Simulation summary

At the DFT (PBEsol) level, BaWO₄ (I4₁/amd) shows a bulk modulus of 58 GPa. Experimentally, BaWO4 (scheelite, I41/a) has a bulk modulus of 57 GPa (powder x-ray diffraction under pressure).
At the DFT-LDA level, MgSnSbBi (R3m) shows an average volume per atom of 34.6 Å³/atom.
At the DFT (PBEsol) level, NaLi₂AgSr₂S₄ (Cm) shows a calculated energy gap of 2.23 eV.
At the DFT (PBEsol) level, B₇NP₆ (I4̄m2) shows a hole effective mass mh* harmonically averaged over directions of 0.315 m0, a GH of 139.2 GPa, a modulus of elasticity (Hill average) of 333.0 GPa, a C11 of 421.2 GPa and a C12 of 32.69 GPa.
According to r2SCAN meta-GGA, CaPdAg₄ (F4̄3m) ((111) in-plane biaxial strain of +1%, no out-of-plane cell relaxation) has an electronic DOS in a window of about ±0.2 eV centered on the Fermi energy of 0.266 states/eV per atom, a ΔE vs. the undeformed cell of 2.255 meV per atom and an average in-plane normal stress (+ tensile, − compressive) of 1.837 GPa.
At the HSE06 hybrid DFT level, In₄NP₂Sb (P3m1) shows a C33 of 133.6 GPa, a C44 of 24.60 GPa, a Poisson's ratio (Voigt–Reuss–Hill average) of 0.316, an estimated Vickers hardness (empirical correlation) of 4.183 GPa, a polycrystalline longitudinal sound velocity of 4.346 km/s and a polycrystalline transverse sound velocity of 2.253 km/s.
At the MACE-MPA-0 (machine-learned potential) level, pyrochlore-type Sc₂Si₂O₇ (-1% equibiaxial strain in (111)) shows an average volume per atom of 9.3 Å³/atom. When unstrained Sc2Si2O7 (C2/m) is measured, the volume is 11.47 Å³/atom (diffraction).
According to TM, CsCoS₂ (Immm) (under uniaxial strain of -3.6% in the [001] direction) (remark: doubtful: the cells may be in different spin or electronic states, so their differences needn't come from the stated change) has an electronic DOS in a window of about ±0.2 eV centered on the Fermi energy of 0.727 states/eV per atom, a spin polarization ratio near the Fermi energy of -43.36 % and a maximum spin magnetic moment on a single atom of 0.645 μB.
At the HSE06 hybrid DFT level, IrRu₃ (Pmmm) shows an average volume per atom of 13.4 Å³/atom.
According to DFT (PBEsol), Na3SeO4F (P-43m) has a formation enthalpy of -1.68 eV/atom.
At the r2SCAN meta-GGA level, MgGa₂O₃Se (P1) (remark: without LO-TO splitting) shows a highest optical phonon frequency at Γ of 674 1/cm.
According to HSE06 hybrid DFT, AuCuF₆ (R3̄) (strained +4.5% in shear between [0001] and [112̄0]) (remark: doubtful) has a calculated energy gap of 0.49 eV.